Within r²SCAN+U, BiFeO₃ (bismuth ferrite) in C2/c, monoclinic (at 300 kelvin) is found to have a phononic part of the thermal conductivity for heat flow along the crystallographic a axis of 2.0 W m-1 K-1, a κL,b of 1.7 W m-1 K-1 and a lattice thermal conductivity κl in the c direction of 1.9 W m-1 K-1. In experiments on BiFeO3 (R3c), the thermal conductivity is 2.17 W/(m K) (295 K, optothermal Raman thermometry). Within DFT (r2SCAN), CaAl₂O₄ (monocalcium aluminate) in P2₁, monoclinic is found to have a vibrational frequency with the highest IR intensity of 826 cm-1, an integrated intensity of the strongest infrared absorption band of 397 km/mol, a total intensity of the IR-active modes of 4405 km/mol and a highest polar longitudinal optical phonon frequency of 941 cm-1.